PBE gives rhombohedral PbSiSn2 in #160 (on the lattice of Sn2GeSi) (remark: doubtful) a mean density of states in a window of roughly ±0.2 eV centred on EF of 0.090 states/eV per atom.
GLLB-SC gives cubic Ba2O6SnZr in #225 a computed bandgap of 6.34 eV. As measured, BaZr0.5Sn0.5O3 (alloy, Pm-3m) has a band gap of 4.2 eV (UV-vis diffuse reflectance at room temperature).
PBEsol gives tetragonal As5Ga4In in #82 a Hill shear modulus of 38.98 GPa, a Young's modulus (Voigt–Reuss–Hill average) of 97.82 GPa, an elastic constant C11 of 110.7 GPa, an elastic constant C12 of 40.37 GPa and an elastic constant C13 of 48.45 GPa.
PBE gives GeSi3 in R3m a volume of 21.1 Å³ per atom.
LDA gives Hg2GeSe4 in I-4 (+0.5% biaxial strain in the (100) plane) a computed bandgap of 0.33 eV. In experiments on unstrained Hg2GeSe4 (I-4), the band gap is 1.17 eV (powder, UV-vis diffuse reflectance).
PBEsol predicts that monoclinic Al3As2P in #9 has a density ρ of 3.277 g/cm3, a mean nearest-neighbor separation of 2.404 Å, a unit cell dimension a of 6.874 Å, a b of 11.91 Å, a unit cell dimension c of 6.873 Å and a β angle of the conventional unit cell of 109.4 °.
PBE gives rhombohedral C5CrTi4 in #166 (remark: doubtful) a magnetic moment of 0.03 μB per atom.
PBE+D3(BJ) predicts that trigonal SSeSn in #164 (-1.6% biaxial strain in the (0001) plane) (remark: doubtful) has a low-frequency dielectric constant of 17.3.
EAM (force field) gives orthorhombic Mo2PdPt3 in #25 (-1% biaxial strain in the (001) plane) a volume of 15.3 Å³ per atom.
MACE-MPA-0 (machine-learned potential) predicts that orthorhombic CrMnTe2 in #51 (started as Pmma) (remark: doubtful: it relaxed to a cell whose proportions differ from the given one's by over 8%) has a volume of 23.6 Å³ per atom.
Tersoff (force field) predicts that hexagonal gallium nitride (at 10 GPa) has a volume of 10.9 Å³ per atom. Experiment gives GaN (P63mc) at ambient pressure a volume of 11.52 Å³/atom (diffraction).
PBE predicts that trigonal Hg4S7SeZn4 in #156 (-4.5% uniaxial strain along [0001]) (remark: without LO-TO splitting) has a highest phonon wavenumber at q = 0 (without LO–TO splitting) of 326 1/cm.
PBE gives monoclinic N3Nb2V in #8 (+1% uniaxial strain along [001]) a longest V bond length in the first coordination shell of 2.213 Å and a ⟨ε⊥⟩ of -0.228 %.
PBE gives monoclinic C3Hf2V in #12 (-1% uniaxial strain along [010]) a mean density of states in a window of roughly ±0.4 eV centred on EF of 0.371 states/eV per atom, an E_strained − E_unstrained of 1.558 meV atom⁻¹ and a tension-positive uniaxial stress of -4.450 GPa.
GLLB-SC predicts that tetragonal Ba2O6PbZr in #123 (-1.5% uniaxial strain along [001]) (remark: doubtful) has a direction-averaged hole mass mh (harmonic mean) of 0.674 m0.
LDA predicts that trigonal NbSe4W in #164 has a computed bandgap of 0.00 eV.
PET-MAD-S 1.6+D3(BJ) (machine-learned potential) gives tetragonal Mg3O4Zn in #123 a volume of 9.3 Å³ per atom.
PBEsol gives LiInO2 in I41/amd (at 10 GPa) (remark: without LO-TO splitting) a highest phonon wavenumber at q = 0 (without LO–TO splitting) of 581 1/cm.
CHGNet 0.3.0 (machine-learned potential) predicts that TiV4Mo in F-43m (+1.6% uniaxial strain along [001]) has a volume of 14.4 Å³ per atom.
LDA predicts that tetragonal AsBeLi in #129 (-2% uniaxial strain along [100]) has a volume of 13.5 Å³ per atom. In the lab, unstrained AsBeLi (P4/nmm) shows a volume of 14.57 Å³/atom (diffraction).
PET-OMAD-S (machine-learned potential) predicts that monoclinic C7Mo2W5 in #8 (remark: without LO-TO splitting) has a highest phonon wavenumber at q = 0 (without LO–TO splitting) of 677 1/cm.
r2SCAN+rVV10 gives trigonal MoSe2Te2W in #156 (-1% biaxial strain in the (0001) plane) (remark: doubtful: the k-points may have missed a band edge, or a crossing of bands) an electron effective mass m* of 0.44 m0.
PET-MAD-S 1.6 (machine-learned potential) predicts that BaPbZr2O6 in Pmm2 (+2% biaxial strain in the (001) plane) has an E_strained − E_unstrained of 10.12 meV atom⁻¹ and a mean in-plane stress (negative in compression) of 5.361 GPa.
PET-MAD-S 1.6 (machine-learned potential) predicts that alpha-NaVO3 in C2/c (-1% biaxial strain in the (001) plane) has a volume of 13.6 Å³ per atom. In the lab, unstrained NaVO3 (Cc) shows a volume of 13.74 Å³/atom (diffraction).
r²SCAN predicts that RhPtAl2 in P4/mmm (-2.25% biaxial strain in the (001) plane) has a volume of 13.8 Å³ per atom.
LDA gives trigonal Bi3SeTe2 in #156 (-1.5% uniaxial strain along [1-100]) an E_strained − E_unstrained of 1.244 meV atom⁻¹ and a tension-positive uniaxial stress of -0.861 GPa.
PET-OMAD-S (machine-learned potential) predicts that hexagonal N3NbTa2 in #174 (-1% biaxial strain in the (10-10) plane) has an E_strained − E_unstrained of 3.997 meV atom⁻¹ and a mean in-plane stress (negative in compression) of -5.695 GPa.
PBE+D3(BJ) gives GaAl5As6 in P3m1 (remark: doubtful: it includes the strain energy of another functional's geometry) a formation energy from the elements of -0.39 eV/atom.
PET-OMat-S (machine-learned potential) gives Mg5S3Se2 in Cm (remark: without LO-TO splitting) a highest phonon wavenumber at q = 0 (without LO–TO splitting) of 353 1/cm.
r2SCAN+rVV10 predicts that monoclinic Cr3O8Te in #6 (remark: doubtful: it includes the strain energy of another functional's geometry) has a formation energy from the elements of -1.79 eV/atom.
r²SCAN gives Li2AgP in P63/mmc (at 1.5 GPa) a volumetric strain of -2.432 %.
PBE gives rock salt yttrium bismuthide a volume of 31.7 Å³ per atom.